Simulation summary

Crystal; Symmetry; System; Theory; Remark; Result; experimental value
2H-GaP; -; -; r2SCAN meta-GGA; -; "orientationally averaged electronic relative permittivity εr,∞ 9.339; directionally averaged long-wavelength refractive index 3.056"; "GaP (cubic, F-43m): electronic permittivity = 9.11; GaP (zincblende, F-43m): refractive index = 3.36 (300 K)"
(100) Hf₂Mo₂CN surface; Cmmm; 7.0 Å thick; GGA-PBE; -; density of states within about 0.2 eV of the Fermi energy 0.913 states/eV per atom; -
SrAl4; I4/mmm; neutral N interstitial, 25-atom cell, Sr-rich; MACE-MPA-0 (machine-learned potential); -; defect formation energy -1.14 eV; -
(100) SnSiO₄ surface; Pmn2₁; 9.0 Å thick; GGA-PBE; -; IP 6.33 eV; -
NaTl; Pm-3m; -; vdW-DF2; doubtful: it includes the strain energy of another functional's geometry; enthalpy of formation -0.14 eV/atom; NaTl (B32, Fd-3m): formation enthalpy = -37.6 kJ/mol
(100) AgNiIn surface; I4mm; 4.7 Å thick; GGA-PBEsol; -; γ_surf 1.36 J/m2; -
TaSi₂; -; (0001) thin film, t ≈ 9 Å, outermost Ta atoms replaced with W; PW91; -; vacuum work function 4.59 eV; -
ilmenite-type LiTaO3; R-3; -; HSE06 hybrid DFT; -; calculated bandgap 6.00 eV; LiTaO3 (R3c): band gap = 4.7 eV
(100) BaCdPF surface; P4/nmm; 6.6 Å thick; GGA-PBEsol; -; EA 2.90 eV; -
rock-salt TaC; Fm-3m; (110) surface, 6.3 Å film; GGA-PBE; -; "average nearest-neighbor distance ⟨dNN⟩ 2.129 angstrom; slab thickness d between the centres of the outermost atoms 4.741 angstrom; shortest interatomic contact 2.091 angstrom"; -
(11-20) InAlSbBi surface; R3m; 9.2 Å thick; GGA-PBE; -; "average nearest-neighbor distance ⟨dNN⟩ 2.751 angstrom; slab thickness d between the centres of the outermost atoms 7.662 angstrom; shortest interatomic contact 2.673 angstrom"; -
MnWO4; P2/c; -; MACE-MPA-0 (machine-learned potential); -; cell volume per atom 12.4 Å³/atom; volume = 11.53 Å³/atom (diffraction)
InGa₃P₃As; P3m1; V(P)⁰ (next to 1 Ga and 3 In), supercell size: 32 atoms; GGA-PBEsol; doubtful: the moment doesn't fit the electron count, so bands are partly filled on this k-mesh; "M_tot per cell 0.665 μB; max. atomic spin moment ms 0.072 μB"; -
(100) TiSe surface; Pnma; 9.6 Å thick; GGA-PBE; -; density of states within about 0.2 eV of the Fermi energy 0.768 states/eV per atom; -
FeS; P4/nmm; atomically thin sheet, 1 monolayer; SevenNet-l3i5 (machine-learned potential); doubtful: it includes the strain energy of another functional's geometry; enthalpy of formation -0.57 eV/atom; -
Mo₄S₇Se; P3m1; V(Mo)⁰ (site 3 of 4), supercell size: 48 atoms; PBE+D3(BJ); doubtful: the moment doesn't fit the electron count, so bands are partly filled on this k-mesh; "M_tot per cell 0.755 μB; max. atomic spin moment ms 0.079 μB"; -